DFT results

1. Cs4OBrI (I4mm, No. 107): r²SCAN (remark: without LO-TO splitting) ω_max(Γ) 206 cm^-1
2. Cs2CuCl (Cmcm), on the lattice of Cs2AgCl: PET-MAD-S 1.6 (machine-learned potential) (remark: without LO-TO splitting) ω_max(Γ) 144 cm^-1
3. SnNiO3 (R-3, No. 148), -2.25% uniaxial deformation along [11-20], cell otherwise fixed: r²SCAN (remark: without LO-TO splitting) ω_max(Γ) 649 cm^-1
4. PdCuZn (I4mm), on the lattice of PdAuZn: PET-OMAD-S (machine-learned potential) (remark: without LO-TO splitting) ω_max(Γ) 153 cm^-1
5. ZnAsI (Cmcm): r2SCAN+D3(BJ) (remark: without LO-TO splitting) ω_max(Γ) 273 cm^-1
6. Pd3Ru (Pm-3m, No. 221): HISS+SOC (remark: without LO-TO splitting) ω_max(Γ) 225 cm^-1
7. ZnCoMn2 (P4mm, No. 99), at a pressure of 10 GPa: PET-OMat-S (machine-learned potential) (remark: without LO-TO splitting) ω_max(Γ) 277 cm^-1
8. GdScO2 (R-3m): MACE-MPA-0 (machine-learned potential) (remark: without LO-TO splitting) ω_max(Γ) 547 cm^-1
9. In3GaAs4 (P-4m2): PET-OMAD-S (machine-learned potential) (remark: without LO-TO splitting) ω_max(Γ) 236 cm^-1
10. orthorhombic MoB, (001)-plane biaxial strain: -1.6%: MACE-MPA-0 (machine-learned potential) (remark: without LO-TO splitting) ω_max(Γ) 660 cm^-1
11. CdLiCsO2 (C2/m, No. 12): PBEsol (remark: without LO-TO splitting) ω_max(Γ) 488 cm^-1
12. ordered Sn0.25Si0.75 (P-3m1, No. 164): r²SCAN (remark: without LO-TO splitting) ω_max(Γ) 480 cm^-1
13. CdCa4SrS6 (C2/m, No. 12), lattice fixed to that of SrCa4CdSe6: HSE06 (remark: without LO-TO splitting) ω_max(Γ) 235 cm^-1
14. MgZn3O4 (Pmm2): r²SCAN (remark: without LO-TO splitting) ω_max(Γ) 563 cm^-1
15. InZn2Ca (P4/mmm, No. 123): vdW-DF-cx (remark: without LO-TO splitting) ω_max(Γ) 228 cm^-1
16. Rb2LaBiS4 (P2/m), at 4 GPa: PBEsol (remark: without LO-TO splitting) ω_max(Γ) 272 cm^-1
17. Sr2CN2ClBr (Cm): MACE-MPA-0 (machine-learned potential) (remark: without LO-TO splitting) ω_max(Γ) 2014 cm^-1
18. In2GeO (R-3m, No. 166): r²SCAN (remark: without LO-TO splitting) ω_max(Γ) 579 cm^-1
19. BaSi2 (P4332, No. 212), (001)-plane biaxial strain: -2.4%: SOGGA (remark: without LO-TO splitting) ω_max(Γ) 403 cm^-1 [lab value: BaSi2 (orthorhombic, Pnma): highest zone-centre phonon 486 cm⁻¹ (film, Raman microscopy)]
20. SnHf2S2Se4 (P3m1, No. 156), uniaxially strained by +1% along [11-20]: r2SCAN+D3(BJ) (remark: without LO-TO splitting) ω_max(Γ) 329 cm^-1
21. PtGdMgGe2 (I-4m2, No. 119): SevenNet-l3i5 (machine-learned potential) (remark: without LO-TO splitting) ω_max(Γ) 265 cm^-1
22. BiVSr3O8 (R3m, No. 160): HISS (remark: without LO-TO splitting) ω_max(Γ) 905 cm^-1
23. SnBaK2I6 (R3, No. 146), uniaxially strained by -0.8% along [11-20]: HSE06 (remark: without LO-TO splitting) ω_max(Γ) 106 cm^-1
24. Sn2VS3Se3 (R3, No. 146), (0001)-plane biaxial strain: +2.4%: rev-vdW-DF2 (remark: without LO-TO splitting) ω_max(Γ) 357 cm^-1
25. Sn8AuAg (C222, No. 21): r²SCAN (remark: without LO-TO splitting) ω_max(Γ) 135 cm^-1
26. Na2CuAg3Cl6 (C2): PBEsol (remark: without LO-TO splitting) ω_max(Γ) 243 cm^-1
27. SnZnBr6 (R-3, No. 148): PBEsol (remark: without LO-TO splitting) ω_max(Γ) 193 cm^-1
28. LiSeAsS (Pm, No. 6): HSE06 (remark: without LO-TO splitting) ω_max(Γ) 417 cm^-1
29. GaZn2AuY (I-4m2, No. 119): SevenNet-l3i5 (machine-learned potential) (remark: without LO-TO splitting) ω_max(Γ) 235 cm^-1
30. PbBeSb2 (I-42d, No. 122), (100)-plane biaxial strain: -1%: r²SCAN (remark: without LO-TO splitting) ω_max(Γ) 478 cm^-1
31. AgNO3 (R-3c, No. 167): SevenNet-l3i5 (machine-learned potential) (remark: without LO-TO splitting) ω_max(Γ) 1277 cm^-1
32. TaCuNa2S4 (I-42m, No. 121): HSEsol (remark: without LO-TO splitting) ω_max(Γ) 440 cm^-1